| Formula | Space group | Case | Theory | Cell volume per atom [Å³/atom] | expt. |
|---|---|---|---|---|---|
| CdGeCl4 | C2/m | - | rev-vdW-DF2 | 25 | - |
| WC | P4/nmm | - | BEEF-vdW | 11 | WC (P-6m2): volume 10.38 Å³/atom (300 K, diffraction) |
| PbSn2MgS4 | P2/m | - | PET-OMAD-S (machine-learned potential) | 23 | - |
| Pb3Zn3S2Se4 | P3m1 | - | DFT-LDA | 27 | - |
| Al4SbAs3 | Amm2 | - | DFT (PBEsol) | 24 | - |
| GaAl4N2P3 | I-4m2 | +0.5% uniaxial strain along [001] | HSE06 hybrid DFT | 16 | - |
| Ta3W2Mo | Cmmm | - | PET-MAD-S 1.6 (machine-learned potential) | 17 | - |
| MgGeP2 | I-42d | at 3 GPa | OFR2 | 21 | - |
| LaFI2 | R3m | - | SCAN+rVV10 | 31 | - |
| C5H4P2O3Se2 | P-1 | at 2 GPa | rVV10 | 13 | - |
| Cr8Al | I4/mmm | - | PET-OMat-S (machine-learned potential) | 12 | - |
| Sc4P3S | Cmmm | -0.8% biaxial strain in the (100) plane | SevenNet-0 (machine-learned potential) | 18 | - |